With PBEsol+D3(BJ), we obtain for hexagonal titanium monoselenide (TiSe) [P63/mmc] (-0.5% [0001] uniaxial strain) (remark: without LO-TO splitting) a top optical phonon of 296 cm⁻¹.

Calculations on trigonal Al3N2Sb [P3m1] with r2SCAN meta-GGA (remark: without LO-TO splitting) yield a top optical phonon of 807 cm⁻¹.

Calculations on tetragonal Y3OsZn2 [P4/mmm] with PET-OMat-S (machine-learned potential) (remark: without LO-TO splitting) yield a top optical phonon of 199 cm⁻¹.

Calculations on orthorhombic silicon monotelluride (SiTe) [Cmc21] with MN12-SX yield a theoretical smallest direct gap of 1.258 eV.

With PET-MAD-S 1.6+D3(BJ) (machine-learned potential), we obtain for α-MgCl2 [R-3m] an energy of formation of -2.23 eV per atom. When it is measured, the formation enthalpy is -641.4 kJ/mol (298 K, experimental value from the JANAF tables).

Calculations on Mg2PbSiP4 [I-4] with MACE-MPA-0 (machine-learned potential) yield a bulk modulus of 63 GPa.

With HSE06 hybrid DFT, we obtain for tetragonal CaZnCN [P4/nmm] a density of states within about 0.2 eV of the Fermi level of 0.191 states/eV per atom.

With HISS, we obtain for CoCu8 [I4/mmm] a net moment of 0.21 μB per atom.

Calculations on hexagonal KIBr2 [P63/mmc] with HSE06 hybrid DFT yield a theoretical band gap of 2.98 eV.

With DFT (PBEsol), we obtain for rhombohedral K2PbSe2O8 [R-3m] a volume of 15.2 Å³ per atom.

Calculations on tetragonal Ir2AuZn3 [P4/mmm] with HSE06 hybrid DFT yield an elastic constant C33 of 265.5 GPa, an elastic constant C44 of 89.78 GPa and a Poisson's ratio (Hill average) of 0.311.

Calculations on tetragonal NaLiTe [P4/nmm] with DFT (PBEsol) yield a shear modulus (Hill average) of 14.95 GPa, a Young's modulus (Hill average) of 37.40 GPa, an elastic constant C11 of 52.51 GPa, an elastic constant C12 of 6.85 GPa and an elastic constant C13 of 16.12 GPa.

Calculations on Ge3SnO6 [R-3] with MACE-MPA-0 (machine-learned potential) yield a bulk modulus of 90 GPa.

With SevenNet-0 (machine-learned potential), we obtain for trigonal CsLiZrF6 [P312] (remark: without LO-TO splitting) a top optical phonon of 549 cm⁻¹.

Calculations on BaSe2S [Cc] with PET-MAD-S 1.6+D3(BJ) (machine-learned potential) (remark: doubtful: it relaxed to a cell whose proportions differ from the given one's by over 8%) yield a volume of 32.6 Å³ per atom.

Calculations on tetragonal LaAg4 [I4/mmm] with HSE06 hybrid DFT yield a volume of 22.4 Å³ per atom.

With PET-MAD-S 1.6 (machine-learned potential), we obtain for tetragonal Ca2SiTe4 [I-42m] an energy of formation of -0.95 eV per atom.

With r2SCAN+D3(BJ)+SOC, we obtain for orthorhombic Ti3Si [Pmmn] a density of states within about 0.2 eV of the Fermi level of 0.662 states/eV per atom.

With PET-MAD-S 1.6 (machine-learned potential), we obtain for orthorhombic InAl3P2SbAs [Amm2] a volume of 24.4 Å³ per atom.

Calculations on trigonal ZrPt2O6 [P-31m] with DFT (PBEsol) yield a volume of 11.4 Å³ per atom.

Calculations on rhombohedral Ca2AuZn3 [R-3m] with PET-MAD-S 1.6 (machine-learned potential) yield a bulk modulus of 59 GPa.

Calculations on B1-molybdenum mononitride with DFT (PBEsol) yield a density of states within about 0.4 eV of the Fermi level of 0.793 states/eV per atom and a highest zone-centre vibration of the computed cell of 404.7 cm⁻¹.

Calculations on tetragonal SrMnCuP2 [I-4m2] with HSE06 hybrid DFT (remark: not the ground state) yield a theoretical band gap of 0.00 eV.

Calculations on CoNi2Al [R-3m] with rev-vdW-DF2 yield a net moment of 0.54 μB per atom.